formula & space group & functional & average volume per atom [Å³/atom] & measured \\
\hline
Bi2WO6 & Pca2_1, orthorhombic & LAK & 15 & volume 13.55 Å³/atom (diffraction) \\
BaNiF4 & Cmc2_1, orthorhombic & B3LYP & 15 & volume 14.59 Å³/atom (296 K, diffraction) \\
D8m Cr5Si3 & - & r2SCAN+D3 & 12 & volume 12.18 Å³/atom (diffraction) \\
alpha-Ta5Si3 & I4/mcm, tetragonal & MS2 & 16 & volume 15.44 Å³/atom (diffraction) \\